{"formula": "ZnCd2MgTe2S2", "sg": "P1, No. 1", "xc": "PW91", "remark": "doubtful: it includes the strain energy of another functional's geometry", "formation energy referenced to the I-4 phases of MgCd2ZnTe4 and MgCd2ZnS4 [meV/atom]": 24.85}
{"formula": "zinc-blende GaAs", "sg": "F-43m", "xc": "DFT (PBE)", "cell volume per atom [Å³ per atom]": 23.7, "lab value": "volume 22.59 Å³/atom (diffraction)"}
{"formula": "Al5P4As", "sg": "R3m, No. 160", "case": "substitutional germanium impurity at the aluminum site (Ge_Al) (site 2 of 5), with 6.67% germanium", "xc": "revTPSS", "remark": "doubtful", "net spin magnetic moment per cell [μB]": 0.250, "maximum local spin moment [μB]": 0.038}
{"formula": "CrGeTe2", "case": "(10-10) film, about 11 Å thick (on the ordered crystal's own axes), with Se for the outermost Te", "xc": "DFT (PBE)", "remark": "doubtful: the cell may not be fully relaxed", "electron work function [eV]": 4.52}
{"formula": "alpha-GeTe", "sg": "R3m", "case": "(11-20) surface, 16.9 Å film", "xc": "r2SCAN meta-GGA", "calculated band gap [eV]": 0.81, "lab value": "bulk GeTe (R3m): optical gap 0.8 eV (crystalline, approximate absorption edge, probably Burstein-shifted above the true gap)"}
{"formula": "Si3C2Ge", "sg": "Pmm2", "case": "neutral C vacancy (site 2 of 3), 24-atom cell", "xc": "DFT (PBEsol)", "electronic density of states near the Fermi level (within about 0.4 eV) [states/eV per atom]": 0.196}
{"formula": "Ti3VO8", "sg": "Cm", "xc": "PET-OMat-S+D3(BJ) (machine-learned potential)", "cell volume per atom [Å³ per atom]": 12.0}
{"formula": "Hf3C2N", "sg": "I4/mmm, No. 139", "xc": "PET-MAD-S 1.6 (machine-learned potential)", "C44 [GPa]": 147.1, "Poisson's ratio (Voigt–Reuss–Hill average)": 0.194, "vL (polycrystal) [km/s]": 5.889, "vt (polycrystal) [km/s]": 3.630, "ΘD (elastic) [K]": 518.0}
{"formula": "Pd4S(100) surface", "sg": "P-42_1c, No. 114", "case": "7.6 Å thick film", "xc": "DFT (PBE)", "electronic density of states near the Fermi level (within about 0.2 eV) [states/eV per atom]": 0.670}
{"formula": "antifluorite Li2S", "sg": "Fm-3m", "case": "(110) surface, 4.0 Å film", "xc": "HSE06 hybrid DFT", "calculated band gap [eV]": 4.35}
{"formula": "SnGe2SiO8", "sg": "P2", "case": "neutral O vacancy (site 3 of 4), 24-atom cell", "xc": "DFT (PBEsol)", "average nearest-neighbor outward relaxation at the defect site [Å]": -0.105, "largest atomic shift in the host crystal [Å]": 0.456}
{"formula": "beta-Nb2N", "sg": "P-31m", "case": "neutral Nb interstitial, 27-atom cell, N-rich", "xc": "MACE-MPA-0 (machine-learned potential)", "defect formation energy [eV]": 7.70}
{"formula": "antiperovskite PbSr3O", "sg": "Pm-3m, No. 221", "xc": "DFT (PBE)", "a-axis length [Å]": 5.203, "lab value": "a = 5.15 Å (diffraction)"}
{"formula": "hexagonal ReB2", "case": "substitutional tungsten impurity at the rhenium site (W_Re), 1 out of 8", "xc": "r2SCAN meta-GGA", "electronic density of states near the Fermi level (within about 0.4 eV) [states/eV per atom]": 0.212}
{"formula": "Mo2NbTi", "sg": "Imm2, No. 44", "xc": "DFT-LDA", "wavenumber of the lowest-lying optical phonon at the Brillouin zone centre (negative if imaginary) [cm-1]": 177.0}
{"formula": "Al2La2I", "sg": "P6_3/mmc, No. 194", "case": "substitutional sulfur impurity at the iodine site (S_I), with 25% sulfur", "xc": "r2SCAN meta-GGA", "a-axis length [Å]": 4.373, "length of lattice vector c [Å]": 17.48, "mean dopant-site bond length (CN = 6) [Å]": 3.130, "per-atom volume change ΔV/V0 [%]": -2.877}